Computed values

crystal	symmetry	system	functional	calculated lowest direct band-gap energy E_dir [eV]	measured
BiLa2F2Cl	P4mm	-	GW (G0W0@PBE)	0.442	-
periclase (MgO)	-	pressurized to 6 GPa	PBE+D3	5.084	MgO (Fm-3m) at ambient pressure: band gap = 7.8 eV
Pb2TlCsF6	R3	-	PBEsol	3.890	-
CdCs2Se2O6	R-3m	-	PBE+D3(BJ)	3.910	-